Simulation summary

Within HSE06 hybrid DFT, SnLi$_2$MgS$_4$ (I$\bar{4}$2m) is found to have an electron band mass of 0.34 m₀.
CoNiCu5 (Cm) was studied in EAM (force field), where its bulk modulus B$_0$ equals 129 GPa.
Lu5CuSe6S2 (R3m) was studied in BLYP, where its hole effective mass m$_h$* harmonically averaged over directions equals 0.832 m₀.
silver iron sulfide (I$\bar{4}$) was studied in AK13, where its largest local magnetic moment (spin contribution) equals 3.561 μB.
AlCo$_2$Nb (Fm$\bar{3}$m) (at the lattice parameters of NbIr$_2$Al) was studied in HSE06 hybrid DFT, where its theoretical band gap equals 0.00 eV.
Experiment gives GaTe0.5Se0.5 (alloy, monoclinic, C2/m) a band gap of 1.8 eV (nanostructure, photoluminescence). Within TASK, Ga$_2$TeSe (P6$_3$mc) is found to have a theoretical band gap of 1.53 eV.
TlKBr$_2$ (R$\bar{3}$m) was studied in HSE06 hybrid DFT, where its bulk modulus B$_0$ equals 16 GPa.
Ga$_3$Ag$_2$Sr (P6/mmm) was studied in AM05, where its DOS near E$_F$ (about ±0.2 eV) equals 0.290 states/eV per atom.
Within r2SCAN meta-GGA, Al$_3$Cu$_3$Ru$_4$ (Cm) (under biaxial strain of +0.8% in the (001) plane) is found to have a DOS near E$_F$ (about ±0.2 eV) of 0.857 states/eV per atom, an energy difference ΔE with respect to the unstrained lattice of 0.937 meV/atom and an average in-plane stress (tensile positive) of 1.627 GPa.
Within r2SCAN meta-GGA, La$_2$CaO$_4$ (Fd$\bar{3}$m) is found to have an elastic constant C$_{44}$ of 41.12 GPa, a ν$_H$ of 0.332, an aggregate compressional wave velocity V$_P$ of 5.465 km s⁻¹, a S-wave velocity of the polycrystalline material of 2.744 km s⁻¹ and a Debye characteristic temperature from elastic data of 345.6 K.
In experiments on unstrained Mn2AlB2 (Cmmm), the volume is 9.35 Å³/atom (diffraction). manganese aluminum boride MAB phase (under biaxial strain of -1.2% in the (001) plane) was studied in r2SCAN meta-GGA, where its average volume per atom equals 8.7 Å3/atom.
Al$_2$Mo$_2$Ti (P4/mbm) (under biaxial strain of -1.2% in the (110) plane) was studied in PET-OMat-S (machine-learned potential), where its energy difference ΔE with respect to the unstrained lattice equals 4.873 meV/atom and its average in-plane stress (tensile positive) equals -4.193 GPa.